Simulation summary

Experiment gives Rb (Im-3m) a volume of 88.37 Å³/atom (77 K, diffraction). rSCAN gives Rb (Im3̄m, No. 229) an average volume per atom of 95.2 Å^3/atom.

As measured, K2Se (Fm-3m) at ambient pressure has a volume of 37.69 Å³/atom (diffraction). PET-OMat-S (machine-learned potential) gives antifluorite K₂Se (under 2 GPa pressure) an average volume per atom of 35.1 Å^3/atom.

r²SCAN+SOC gives NbPt (P6₃/mmc, No. 194) an average volume per atom of 18.9 Å^3/atom.

PBEsol gives ScAgS₂ (P3m1, No. 156) an average volume per atom of 20.1 Å^3/atom.